Nd5CdTe4 in I4/m was studied in r2SCAN+rVV10, where its volume per atom equals 31.6 Å3/atom.
Within r2SCAN+rVV10, LaAc2BiO4Te2 in Cm is found to have a volume per atom of 23.0 Å3/atom.
Within r2SCAN+rVV10, LiH4F5 in I4/m is found to have a volume per atom of 8.1 Å3/atom.
PtSiSb in Pbca was studied in DFT-r2SCAN, where its volume per atom equals 19.5 Å3/atom. In the lab, PtSiSb (Pbca) shows a volume of 18.99 Å³/atom (diffraction).
Within r2SCAN+rVV10, Na2CdSe2 in Ibam is found to have a volume per atom of 25.5 Å3/atom.
Within DFT-r2SCAN, Ba2Nb2O5N in Pm is found to have a volume per atom of 13.9 Å3/atom.
Within r2SCAN+rVV10, InPa3O8 in R-3m is found to have a volume per atom of 14.8 Å3/atom.
Within r2SCAN+rVV10, KZr3N4 in R-3m is found to have a volume per atom of 13.6 Å3/atom.
Within DFT-PBEsol, Pt4Ag3Au5 in P-62m is found to have a volume per atom of 16.2 Å3/atom.
PbTi7Sn8F48 in Fm-3m was studied in DFT-r2SCAN, where its volume per atom equals 19.6 Å3/atom.
Ba3(O2)7 in Amm2 was studied in r2SCAN+rVV10, where its volume per atom equals 14.9 Å3/atom.
MnNb2O3 in P4/mmm was studied in DFT-PBEsol, where its volume per atom equals 11.6 Å3/atom.
Within DFT-r2SCAN, AlGeTaO6 in Pbcn is found to have a volume per atom of 9.8 Å3/atom.
Ra3SnSi3Se in C2/m was studied in r2SCAN+rVV10, where its volume per atom equals 34.0 Å3/atom.
NiCuGe in P6_3/mmc was studied in DFT-r2SCAN, where its volume per atom equals 12.1 Å3/atom.
Within r2SCAN+rVV10, MoTe3O12 in P2_1 is found to have a volume per atom of 12.3 Å3/atom.
Within DFT-r2SCAN, Hf3Zr3Si3P2Se in Cmcm is found to have a volume per atom of 18.1 Å3/atom.
Sc4GeSe2 in Cmcm was studied in DFT-r2SCAN, where its volume per atom equals 21.2 Å3/atom.
Within DFT-r2SCAN, LaNiSn2 in Cmcm is found to have a volume per atom of 23.6 Å3/atom.
Within r2SCAN+rVV10, Li4Ra3Bi4 in Immm is found to have a volume per atom of 32.0 Å3/atom.
Within r2SCAN+rVV10, NbXeF7 in P-1 is found to have a volume per atom of 16.6 Å3/atom.
Within DFT-r2SCAN, Pt in P6_3/mmc is found to have a volume per atom of 15.3 Å3/atom. As measured, Pt (Fm-3m) has a volume of 15.09 Å³/atom (diffraction).
TaCo4Al3 in I4/mmm was studied in DFT-r2SCAN, where its volume per atom equals 12.2 Å3/atom.
Sr7Co16RhO32 in Pm was studied in r2SCAN+U, where its volume per atom equals 11.0 Å3/atom.
anticotunnite Mg2Ge was studied in DFT-r2SCAN, where its volume per atom equals 19.9 Å3/atom.
Sc3C2Cl in P6_3/mmc was studied in DFT-r2SCAN, where its volume per atom equals 15.0 Å3/atom.
Within DFT-r2SCAN, Sc2MgN in P6_3/mmc is found to have a volume per atom of 17.8 Å3/atom.
RaHfTe3 in Pnma was studied in r2SCAN+rVV10, where its volume per atom equals 34.6 Å3/atom.
KV3O8 in P2_1/m was studied in DFT-r2SCAN, where its volume per atom equals 13.3 Å3/atom.
Co2AlB2 in Pmmm was studied in DFT-r2SCAN, where its volume per atom equals 8.9 Å3/atom.
Within DFT-HSE06, κ-Ga2O3 in Pna2_1 is found to have a volume per atom of 10.2 Å3/atom. In the lab, Ga2O3 (C2/m) shows a volume of 10.44 Å³/atom (273 K, diffraction).
V2Hg2C in P-3m1 was studied in DFT-r2SCAN, where its volume per atom equals 14.9 Å3/atom.